First-principles data

orthorhombic NaNbO3 (Pna2_1, no. 33) by CHGNet 0.3.0 (machine-learned potential) -> cell volume per atom 12.6 Å³ per atom [experiment: NaNbO3 (Pbcm): volume = 11.89 Å³/atom (diffraction)]
monoclinic SnPtTe4 (P2/m, no. 10) by rev-vdW-DF2 -> smallest first-neighbour distance of tin 2.984 Å, longest Sn bond length in the first coordination shell 3.014 Å
tetragonal CdCu2 (I4/mmm, no. 139) by r2SCAN -> average DOS within approximately ±0.2 eV of the Fermi level 0.288 states/eV per atom, average electron speed at the Fermi level 11.63 10⁵ m/s
rock-salt InN (Fm-3m) by GFN1-xTB (tight binding) (remark: without LO-TO splitting) -> ω_max(Γ) 257 cm-1 [experiment: InN (F-43m): highest zone-centre phonon = 457 cm⁻¹ (film, Raman scattering)]
TiGe2O6 (C2), +0.75% biaxial strain in the (001) plane by PBEsol -> lattice parameter along the a axis 9.577 Å, unit-cell parameter b 5.014 Å, lattice constant c 5.755 Å, calculated density 3.476 g cm⁻³, mean NN distance 1.753 Å, smallest first-neighbour distance of titanium 1.802 Å
monoclinic TaNb2CuAl7 (Cm, no. 8) by PET-OMAD-S (machine-learned potential) -> GH 75.76 GPa, Hill-averaged Young's modulus 189.8 GPa
CaRuO3 (I4/mcm) by SevenNet-l3i5 (machine-learned potential) -> maximum zone-centre vibrational frequency of the computational cell 582.0 cm-1
CuAl2-type CrSb2, opposite spins on successive (110) layers by WC -> average DOS within approximately ±0.4 eV of the Fermi level 0.680 states/eV per atom, largest atomic spin magnetic moment 2.266 μB [experiment: CrSb2 (phase not stated): ordered moment = 1.94 μB (for Cr, 4 K, neutron diffraction)]
hexagonal LaSb2As3 (P-6m2, no. 187), +1.5% equibiaxial strain in (10-10), other strain components zero by r2SCAN -> average DOS within approximately ±0.2 eV of the Fermi level 0.277 states/eV per atom, strain energy 5.373 meV per atom, ⟨σ∥⟩ (tension positive) 2.209 GPa
tetragonal Fe4AsPCl2 (P4mm, no. 99), (001) biaxial strain, ε = +2% by PBE+D3(BJ) -> net magnetization 1.13 μB per atom
trigonal HfTe2 (P-3m1, no. 164), -1.5% [1-100] uniaxial strain by LDA+SOC -> average DOS within approximately ±0.2 eV of the Fermi level 0.325 states/eV per atom, average electron speed at the Fermi level 5.210 10⁵ m/s
rhombohedral MgCdSn2O6 (R3, no. 146), (0001) biaxial strain, ε = +1% by SevenNet-0+D3(BJ) (machine-learned potential) -> strain energy 2.175 meV per atom, ⟨σ∥⟩ (tension positive) 2.818 GPa
dolomite-type CaB2SnO6, under 3 GPa pressure by PBEsol -> directionally averaged hole effective mass (harmonic mean) 2.380 m_e
trigonal Al8Te3Se3S2 (P3m1, no. 156), lattice parameters set to Ga8Te3Se3S2 values by HSE06@PBE -> computed smallest direct gap 1.766 eV
WMoNi5Ir (Amm2) by r2SCAN -> computed bandgap 0.00 eV
In3GaTe2Se2, sheet, +2% uniaxial strain in its plane, at right angles to a shortest lattice vector, other dimensions held by PBEsol -> directionally averaged hole effective mass (harmonic mean) 2.772 m_e, strain energy 1.813 meV per atom, σ2D (uniaxial, tensile positive) 0.980 N/m
orthorhombic Zn3PBi (Pmm2, no. 25), (001) biaxial strain, ε = +0.8% by MACE-MPA-0 (machine-learned potential) -> strain energy 0.349 meV per atom, ⟨σ∥⟩ (tension positive) 0.307 GPa
Mg2Cd2I5Cl3, atomically thin sheet by HSE06 -> computed bandgap 3.22 eV
tetragonal HfTiSi2O8 (I-4m2, no. 119) by LAK -> cell volume per atom 10.3 Å³ per atom
trigonal GaAl2PAs2 (P3m1, no. 156), under 2 GPa pressure by PBEsol -> ΔV/V -2.460 %
tetragonal LiPbN (P4_2/mmc, no. 131), under 3 GPa pressure by PBE -> lattice parameter along the a axis 3.789 Å, lattice constant c 6.902 Å, calculated density 7.644 g cm⁻³, mean NN distance 2.117 Å, smallest first-neighbour distance of lead 2.563 Å, longest Pb bond length in the first coordination shell 2.563 Å
hcp La, hexagonal close-packed starting structure by PBE -> cell volume per atom 37.8 Å³ per atom [experiment: La (Fm-3m): volume = 37.13 Å³/atom (diffraction)]
orthorhombic CsO (Immm, no. 71), +2% equibiaxial strain in (100), other strain components zero by AM05 -> computed smallest direct gap 1.890 eV
L11 NiCu (R-3m, no. 166) by PBEsol -> calculated density 9.451 g cm⁻³, mean NN distance 2.471 Å, lattice parameter along the a axis 2.471 Å, lattice constant c 12.19 Å, minimum nearest-neighbour distance for Ni 2.471 Å
triclinic NiTa2O6 (P-1, no. 2), (001) biaxial strain, ε = +2% by PBEsol (remark: doubtful: the result may have an error that comes from the set-up or the analysis) -> effective mass of electrons 5.49 m_e
LiBr, atomically thin sheet by revTPSS -> computed smallest direct gap 5.856 eV
orthorhombic TlYCdN2 (Pmm2, no. 25) by PBEsol -> calculated density 6.767 g cm⁻³, mean NN distance 2.429 Å, lattice parameter along the a axis 4.186 Å, unit-cell parameter b 4.201 Å, lattice constant c 6.052 Å, mean distance between the thallium site and the 6 closest atoms 2.974 Å
rhombohedral SnSiGe2 (R3m, no. 160) by GFN1-xTB (tight binding) -> cell volume per atom 25.3 Å³ per atom
trigonal Co5CuSn6 (P-3m1, no. 164) by PET-OMat-S (machine-learned potential) -> elastic modulus C44 66.94 GPa, Voigt-Reuss-Hill Poisson ratio ν_VRH 0.336, longitudinal sound velocity vl (polycrystalline) 4.207 km s⁻¹, transverse elastic wave velocity in the polycrystal 2.091 km s⁻¹, Debye temperature (elastic) 268.6 K
orthorhombic Pb2HgS3 (Immm, no. 71) by PBE -> calculated density 7.792 g cm⁻³, mean NN distance 2.839 Å, lattice parameter along the a axis 4.115 Å, unit-cell parameter b 5.988 Å, lattice constant c 12.30 Å, mean distance between the sulfur site and the 6 closest atoms 2.937 Å
tetragonal Li2MgZrO4 (I-4m2, no. 119), under uniaxial strain of +1.6% in the [001] direction, other dimensions fixed by PBE0 -> computed smallest direct gap 5.701 eV
trigonal YSc2N3 (P-3m1, no. 164), (0001) biaxial strain, ε = -0.8% by MACE-MPA-0+D3(BJ) (machine-learned potential) -> cell volume per atom 12.2 Å³ per atom